Computed values

| compound | space group | case | functional | volume [Å³ per atom] | experiment |
|---|---|---|---|---|---|
| MgAgCl3 | P-31m | - | PET-MAD-S 1.6 (machine-learned potential) | 23.7 | - |
| AlBa2O6Sb | Fm-3m, #225 | - | r2SCAN | 12.7 | - |
| cubic perovskite BaMoO3 | Pm-3m, #221 | ε_[001] = +1%, uniaxial | OFR2 | 13.0 | - |
| In3GaAlSb5 | R3m | - | HSE12s+SOC | 32.6 | - |
| Mo2P3 | P-6m2, #187 | - | rev-vdW-DF2 | 15.6 | - |
| Na2O4Pd3 | Immm, #71 | ε_[001] = +1%, uniaxial | r2SCAN | 12.3 | - |
| Sc2Se7Si2 | C2/m, #12 | - | r2SCAN | 26.1 | - |
| Nb4Ti | Fmmm, #69 | - | r2SCAN+SOC | 17.8 | - |
| InNPb | P4/nmm, #129 | - | optB86b-vdW | 20.3 | - |
| CdF6Tl2Zn | P4/mmm, #123 | external pressure of 8 GPa | PBEsol | 14.2 | - |
| AgGaP2S6 | C2, #5 | - | LDA | 19.3 | - |
| Ag2NiO4Pd | P2/m, #10 | - | optPBE-vdW | 13.1 | - |
| Mg2N2Sr | P-3m1, #164 | - | WC | 14.5 | - |
| Ge3Si4Sn3 | R3m, #160 | - | PET-OMat-S (machine-learned potential) | 25.8 | - |
| SiTi3 | Pm-3n, #223 | - | PBEsol | 15.1 | - |
| Cs2NaNbSe4 | I-42m, #121 | - | MACE-MPA-0+D3(BJ) (machine-learned potential) | 33.9 | - |
| Ag8Au3Cu | C2/m, #12 | - | EAM (force field) | 16.5 | - |
| c-diindium trioxide | - | (111)-plane biaxial strain: -1.5% | PBEsol | 12.9 | unstrained In2O3 (Ia-3): volume 12.94 Å³/atom (diffraction) |
| Hf2S5Se3Ti2 | P1, #1 | - | r2SCAN+rVV10 | 22.0 | - |
| TiMoCu | P4/nmm | - | PET-OMat-S (machine-learned potential) | 14.7 | - |
| Cd2MgS2Se | I-4m2, #119 | - | WC | 25.3 | - |
| Ag2BaY | P4/mmm, #123 | - | SCAN+rVV10 | 27.4 | - |
| C2ClNO | P-1, #2 | - | PET-OMAD-S+D3(BJ) (machine-learned potential) | 17.1 | - |
| WCo | Pmma | -0.75% biaxial strain in the (001) plane | PBEsol | 12.6 | - |